First-principles data

formula  symmetry  case  theory  remark  highest-frequency Γ mode without LO–TO splitting [cm-1]  observed
tetragonal TiSiO4  I-4m2, #119  -  rigid-ion Morse (force field)  without LO-TO splitting  851  -
rhombohedral Cd4Hg3S6Se  R3m, #160  under 1 GPa  r²SCAN  without LO-TO splitting  298  -
RuBiSe  P21/c  -  PET-OMat-S (machine-learned potential)  without LO-TO splitting  266  -
ZrCuSiAs-type LaZnAsO  P4/nmm, #129  -  r²SCAN  without LO-TO splitting  428  -
MnFeAl2  P4/mmm  -1% biaxial strain in the (100) plane  HSE06  without LO-TO splitting  304  -
Pt4InGa3Ge4  P-43m  -  MACE-MPA-0 (machine-learned potential)  without LO-TO splitting  190  -
monoclinic C3BrN  P21/m, #11  -  HSE06+D3  without LO-TO splitting  2391  -
cubic K2YO6I  Fm-3m, #225  -  PBEsol  without LO-TO splitting  780  -
CaAlAsO  P63mc  -  r²SCAN  without LO-TO splitting  796  -
HfFeNiSi2  I-4m2  -1.6% uniaxial strain along [001]  HSE06  without LO-TO splitting  557  -
tetragonal indium gallium aluminum arsenide In2Ga2AlAs5  I-4m2, #119  -  PET-OMAD-S (machine-learned potential)  without LO-TO splitting  355  -
monoclinic BaSr2Tl3S3Cl3  Cm, #8  +2% equibiaxial strain in (001)  r²SCAN  without LO-TO splitting  212  -
Y2NBi  P4/nmm  -1% biaxial strain in the (110) plane  PBEsol  without LO-TO splitting  510  -
cubic ordered Rb0.5K0.5Cl  Fm-3m, #225  -  LDA  without LO-TO splitting  149  -
cubic Sr4In6O12Te  I-43m, #217  -  PBEsol  without LO-TO splitting  651  -
trigonal hafnium tin oxide HfSn2O6  P-31m, #162  at the lattice parameters of HfPt2O6  PBEsol  without LO-TO splitting  780  -
monoclinic P2Te5  C2/m, #12  -  LDA  without LO-TO splitting  266  -
CsSrCO3F  P-6m2  -  r2SCAN+D3(BJ)-ATM  without LO-TO splitting  1449  -
rhombohedral Sn2Pb3Se2Te3  R3m, #160  [1-100] axis strained uniaxially by -1.6%  MACE-MPA-0 (machine-learned potential)  without LO-TO splitting  152  -
trigonal Ge3C  P3m1, #156  -  GFN1-xTB (tight binding)  without LO-TO splitting  500  -
BiSb3P4S4  P1  -  r2SCAN+D3(BJ)  without LO-TO splitting  471  -
rhombohedral lithium cadmium phosphide LiCdP  R-3m, #166  -  PET-OMAD-S+D3(BJ) (machine-learned potential)  without LO-TO splitting  391  -
MgCd2ZnSe4  P3m1  -  PET-MAD-S 1.6 (machine-learned potential)  without LO-TO splitting  306  -
θ-Al2O3  C2/m  at 4.5 GPa  r²SCAN  without LO-TO splitting  867  Al2O3 (corundum, R-3c) at ambient pressure: highest zone-centre phonon = 751 cm⁻¹ (ceramic, Raman backscattering)